DFT-r2SCAN run on CeYAs (I4/mmm) finished: density ρ = 6.97 g/cm^3, energy relative to competing phases = 20 meV atom⁻¹, cohesion energy = 4.85 eV atom⁻¹, Fermi-level density of states = 0.97 per eV per atom
DFT-r2SCAN run on ScCu2 (I4/mmm) finished: heat of formation = -0.24 eV atom⁻¹
r2SCAN+rVV10 run on α-thorium disilicide finished: computed E_gap = 0.00 eV [experiment: band gap 0 eV (a metal, no gap)]
r2SCAN+U run on Ca4VO5 (R-3m) finished: heat of formation = -3.04 eV atom⁻¹
HSE06+D3 run on lead fluoroiodide (P4/nmm) finished: magnetic moment = 0.00 μB/atom
DFT-r2SCAN run on TcCl2F2 (I-42m) finished: density ρ = 3.55 g/cm^3, cohesion energy = 3.78 eV atom⁻¹
DFT-PBE run on LiSmAs (P4/nmm) (remark: 4f moments left out) finished: magnetic moment = 0.00 μB/atom
a fit to the RPA's screening (on r2SCAN's bands) run on NaTlCl2 (R-3m) finished: range-separation parameter = 1.20 Å⁻¹
DFT-HSE06 run on CsAuTe2 (Cmcm) finished: computed E_gap = 1.33 eV
a learned potential, harmonic, on a structure that the potential relaxed and DFT didn't run on MnPO3F (P63mc) finished: MLIP-predicted lowest ω_opt(Γ) (< 0 if imaginary) = 111 cm-1, MLIP highest zone-center phonon frequency without the non-analytical correction = 1124 cm-1, MLIP-predicted frequency of the softest cell-doubling mode (negative for an unstable mode) = 81 cm-1, most negative phonon frequency (MLIP, 0 if no imaginary modes) = 0 cm-1, MLIP maximum phonon frequency = 1253 cm-1, average phonon frequency from a machine-learning interatomic potential = 464 cm-1
DFT-HSE06 run on ZnBe2N2 (Amm2) finished: heat of formation = -0.73 eV atom⁻¹
r2SCAN+rVV10 run on La2CdTe4 (Fd-3m) finished: mean atomic volume = 39.0 A^3/atom